Calculated properties

DFT-LDA predicts that In3P2N [I-4m2] has a volume of 21.0 Å³ per atom.
As measured, K3AuO (Pm-3m) at ambient pressure has a volume of 28.78 Å³/atom (diffraction). GGA-PBE gives cubic antiperovskite potassium auride oxide (4.5 GPa) a volume of 25.5 Å³ per atom.